According to HSE06@PBE, chalcopyrite AgAlTe₂ ((001) in-plane biaxial strain of +0.75%) has a theoretical lowest direct band-gap energy E_dir of 1.829 eV. In the lab, unstrained AgAlTe2 (chalcopyrite, I-42d) shows a band gap of 2.27 eV (direct).

At the DFT (PBEsol) level, Ba₂MoO₆Zn in Fm-3m, cubic (-2.25% equibiaxial strain in (001), other strain components zero) shows a theoretical lowest direct band-gap energy E_dir of 2.457 eV.

According to DFT (PBE), Ga2S3 in R-3 has a theoretical lowest direct band-gap energy E_dir of 0.533 eV. In the lab, Ga2S3 (monoclinic, Cc) shows a band gap of 3.05 eV (single crystal, 300 K, thermoreflectance).

According to PBE0@PBE, Ge₃Si₅ in Cm, monoclinic (+1.5% [100] uniaxial strain, lateral dimensions fixed) has a theoretical lowest direct band-gap energy E_dir of 1.986 eV.

At the HSE06@PBE level, Ge₂N₈Si₃Sn in Pm, monoclinic ((001) in-plane biaxial strain of +1.2%) shows a theoretical lowest direct band-gap energy E_dir of 4.017 eV.

According to HSE06@PBE, 10H-SZn ((10-10) in-plane biaxial strain of +0.8%) has a theoretical lowest direct band-gap energy E_dir of 3.321 eV. Measurements on unstrained SZn (β, F-43m) find a band gap of 3.6 eV (0 K).

According to HSE06@PBE, AsBCa₃O₃ in P6₃/mmc, hexagonal has a theoretical lowest direct band-gap energy E_dir of 2.923 eV.

At the DFT (PBE) level, GaInN₂ in P3m1, trigonal (2 GPa) shows a theoretical lowest direct band-gap energy E_dir of 0.280 eV. Experimentally, In0.5Ga0.5N (alloy, wurtzite, P63mc) has a band gap of 1.75 eV (film, 295 K, optical absorption).

According to DFT (PBE), LaO₃Y in P3m1, trigonal ((0001) in-plane biaxial strain of +1.2%) has a theoretical lowest direct band-gap energy E_dir of 4.363 eV.

At the r²SCAN+rVV10 level, HfO₈Sn₃ in C2/m, monoclinic shows a theoretical lowest direct band-gap energy E_dir of 2.631 eV.

According to DFT (PBE), HfPdS₄ in P2/m, monoclinic has a theoretical lowest direct band-gap energy E_dir of 0.574 eV.

At the DFT (PBE) level, GeN₈Si₅ in Pm, monoclinic ((001) in-plane biaxial strain of -0.8%) shows a theoretical lowest direct band-gap energy E_dir of 4.120 eV.